Calculated properties

vdW-DF-cx run on Bi2WO6 [Pca21] finished: cell parameter a = 5.433 angstrom, lattice parameter b = 16.433 angstrom, c-axis lattice parameter = 5.419 angstrom [experiment: a = 5.434, b = 16.426, c = 5.456 Å (powder XRD, on the paper's own axes)]
BLYP run on B1 AgCl finished: V/N = 23.9 A^3/atom [experiment: volume 21.33 Å³/atom (diffraction)]
HSEsol run on anglesite (PbSO4) [Pnma] finished: cell parameter a = 8.400 angstrom, lattice parameter b = 5.385 angstrom, c-axis lattice parameter = 6.940 angstrom [experiment: a = 8.48 Å (synchrotron powder XRD, on the paper's own axes)]
r2SCAN+D4 run on KOs2O6 [Fd-3m] finished: compressional wave velocity v_p = 5.92 km s⁻¹, transverse speed of sound = 3.48 km s⁻¹, Debye temperature = 473 K [experiment: Debye temperature 280 K (β-pyrochlore)]
DFT (r2SCAN) run on cubic Ag3PO4 finished: V/N = 13.6 A^3/atom [experiment: volume 13.68 Å³/atom (diffraction)]
LAK run on marcasite-type OsP2 [Pnnm], on the r2SCAN structure finished: calculated minimum direct energy gap = 1.23 eV
vdW-DF-cx run on monazite NdPO4 finished: C33 = 205 GPa, C44 = 56.5 GPa, C66 = 53.1 GPa
B3LYP run on Ba6SbB3S12 [P21/c] (remark: it relaxed far from the starting structure) finished: calculated bandgap energy = 3.93 eV
r2SCAN0 run on chalcopyrite CuAlS2 [I-42d] finished: aggregate shear modulus = 37.6 GPa, isotropic Young's modulus = 98.4 GPa, isotropic Poisson ratio ν = 0.308, C11 = 114 GPa, C12 = 66.7 GPa, C13 = 71.5 GPa
optB88-vdW run on pyrite-type SiP2 finished: cell parameter a = 5.774 angstrom [experiment: a = 5.707 Å (298 K, diffraction)]
r2SCAN+D3 run on galena (PbS) [Fm-3m] (remark: without LO-TO splitting) finished: highest Γ-point phonon frequency = 58 cm-1 [experiment: highest zone-centre phonon 65.04 cm⁻¹ (300 K, zone-centre TO phonon)]
r2SCANh run on omeiite (OsAs2) [Pnnm] finished: calculated minimum direct energy gap = 1.59 eV
PBE0 run on stephanite (Ag5SbS4) finished: formation enthalpy = -0.20 eV atom⁻¹
revPBE+D3 run on CrBr3 [R-3] (remark: D3 may have made this false) finished: top Γ-point phonon frequency ν_max with the long-range dipole-dipole (LO-TO) correction = 303 cm-1
rVV10 run on perovskite NaMnF3 finished: K_0 = 66 GPa
OFR2 run on C40 CrSi2 [P6222] finished: calculated bandgap energy = 0.48 eV [experiment: band gap 0.35 eV (C40, single crystal)]